Simulation summary

Task: estimate the HSE06+D3 result for orthorhombic C2N2 (space group Pbca) (remark: doubtful: the cell may not be fully relaxed).
Answer: hole effective mass (harmonic mean over directions) 3.291 mₑ

Q: What does LDA give for tetragonal AlCoIrTi (space group P4222)?
A: The magnetic moment is 0.17 μB per atom.

Q: What does PBEsol give for trigonal As4CaCu5 (space group P-3m1)?
A: The cell volume per atom is 17.0 Å^3/atom.

Q: What does r²SCAN give for VZnGa (space group P63/mmc) (at 6 GPa) (remark: doubtful)?
A: The cell volume per atom is 13.6 Å^3/atom.

Q: What does PBEsol give for tetragonal Fe4Ti5W (space group P4/mmm) (external pressure of 4 GPa)?
A: The bulk modulus is 223 GPa.

Task: estimate the LDA result for orthorhombic KO3Ta (space group Cmmm).
Answer: theoretical smallest direct gap 2.783 eV
In experiments on KO3Ta (Pm-3m), the smallest direct gap is 4.15 eV (295 K, spectroscopic ellipsometry).

Task: estimate the LDA result for rhombohedral Al3As6Ga2In (space group R3).
Answer: cell volume per atom 23.1 Å^3/atom

Q: What does LDA give for Sc2MnCuGa4 (space group Amm2)?
A: The electronic density of states near the Fermi level (within about 0.2 eV) is 0.589 states/eV per atom, the spin polarization ratio near the Fermi energy is -36.66 % and the largest local magnetic moment (spin contribution) is 2.346 Bohr magnetons.